{"formula": "Zn3V2O8", "sg": "Cmce", "case": "Sn substituting for V, 1 in 4", "xc": "vdW-DF2", "remark": "doubtful: the moment doesn't fit the electron count, so bands are partly filled on this k-mesh", "net spin moment of the cell [μB]": 0.807, "largest spin moment on one atom [μB]": 0.124}
{"formula": "Pt2Au2Cu3", "sg": "P-1", "case": "indium substitutional on gold, 1 in 8", "xc": "BEEF-vdW", "density of states within about 0.4 eV of the Fermi level [states/eV per atom]": 0.399}
{"formula": "Zr2TiGe2", "sg": "P4/mbm", "case": "neutral Ti vacancy, 30-atom cell", "xc": "r2SCAN", "density of states within about 0.4 eV of the Fermi level [states/eV per atom]": 0.725}
{"formula": "Sn5Ge7", "sg": "P3m1", "xc": "r2SCAN", "lattice constant a [Å]": 4.264, "lattice constant c [Å]": 21.23}
{"formula": "Cd6HgTe7", "sg": "R3m", "case": "neutral cadmium-on-tellurium antisite defect (site 2 of 7), 42-atom cell", "xc": "r2SCAN", "remark": "doubtful", "net spin moment of the cell [μB]": 0.000}
{"formula": "PbSiC2", "sg": "Amm2", "xc": "PBEsol", "density of states within about 0.4 eV of the Fermi level [states/eV per atom]": 0.270}
{"formula": "ordered Zr0.5Ti0.5NbN2", "sg": "P3m1", "xc": "MS-B86bl", "density of states within about 0.2 eV of the Fermi level [states/eV per atom]": 0.346}
{"formula": "TiPo(10-10) surface", "sg": "P63/mmc", "case": "12.9 Å film", "xc": "HSE06", "work function [eV]": 3.96}
{"formula": "Hf5TaW2C8", "sg": "P2/m", "xc": "HSE06", "volume [Å³ per atom]": 11.6}
{"formula": "Zr3S2Se4", "sg": "P3m1", "xc": "HSE06+D3(BJ)", "formation energy [eV per atom]": -1.65}
{"formula": "RbPb2Br5", "sg": "I4/mcm", "case": "neutral lead-site vacancy, 32-atom cell", "xc": "HSE06", "calculated widest gap near the Fermi level [eV]": 2.309, "calculated gap between filled and empty levels [eV]": 2.309, "measured": "undoped RbPb2Br5 (I4/mcm): optical gap = 3.42 eV (polarized optical absorption edge)"}
{"formula": "Ni8Cu(110) surface", "sg": "I4/mmm", "case": "5.2 Å film", "xc": "PBEsol+DMFT", "calculated band gap [eV]": 0.00}
{"formula": "TiTaIr2", "sg": "P4/mmm", "case": "neutral titanium-site vacancy, 32-atom cell", "xc": "PBEsol", "density of states within about 0.4 eV of the Fermi level [states/eV per atom]": 0.584}
{"formula": "Li4ZnN2", "sg": "R-3m", "xc": "PET-OMAD-S+D3(BJ) (machine-learned potential)", "elastic constant C44 [GPa]": 45.20, "Poisson's ratio (Hill average)": 0.217, "longitudinal speed of sound in a polycrystal [km/s]": 7.095, "transverse speed of sound in a polycrystal [km/s]": 4.265, "elastic Debye temperature [K]": 661.2}
{"formula": "TaMnTe2", "case": "neutral manganese-site vacancy in a sheet, 32-atom cell", "xc": "PBEsol", "density of states within about 0.4 eV of the Fermi level [states/eV per atom]": 0.634, "spin polarisation near the Fermi level [%]": -1.02, "net spin moment of the cell [μB]": 3.629, "largest spin moment on one atom [μB]": 2.086}
{"formula": "HfSn3O8", "sg": "Immm", "case": "neutral oxygen-site vacancy (site 1 of 3), 24-atom cell, from the pure elements", "xc": "r2SCAN", "formation energy [eV]": 4.72}
{"formula": "AlB2-type CrB2", "xc": "PET-OMat-S (machine-learned potential)", "volume [Å³ per atom]": 7.6, "measured": "volume = 7.82 Å³/atom (diffraction)"}
{"formula": "Hf4ZrCN4", "sg": "I4mm", "case": "sulfur substitutional on nitrogen (site 1 of 4), 1 in 20", "xc": "r2SCAN", "density of states within about 0.4 eV of the Fermi level [states/eV per atom]": 0.260}
{"formula": "CaCoTeO5", "sg": "C2/c", "case": "(010) surface, 9.2 Å film", "xc": "PBEsol", "density of states within about 0.2 eV of the Fermi level [states/eV per atom]": 0.372, "spin polarisation near the Fermi level [%]": -100, "largest spin moment on one atom [μB]": 2.499}
{"formula": "SrCoAsO6(11-20) surface", "sg": "P312", "case": "4.9 Å film", "xc": "PBEsol+SOC", "remark": "doubtful: it includes the strain energy of another functional's geometry", "surface energy [J/m²]": 0.68}
{"formula": "Au3Cu2In(010) surface", "sg": "Cmmm", "case": "19.4 Å film", "xc": "WC", "work function [eV]": 4.64}
{"formula": "Pt2Ni2Cu2Al9", "sg": "P3m1", "case": "neutral native nickel interstitial, 45-atom cell", "xc": "SG4", "density of states within about 0.4 eV of the Fermi level [states/eV per atom]": 0.244}
{"formula": "Hf3Pt2PdZnIn2", "case": "(010) film, about 13 Å thick ({10-10} on the underlying hexagonal axes), with Al for the outermost In", "xc": "PBEsol", "work function [eV]": 4.18}
{"formula": "Ti2PBi", "sg": "P63/mmc", "xc": "r2SCAN+D3(BJ)+SOC", "density of states within about 0.4 eV of the Fermi level [states/eV per atom]": 0.526}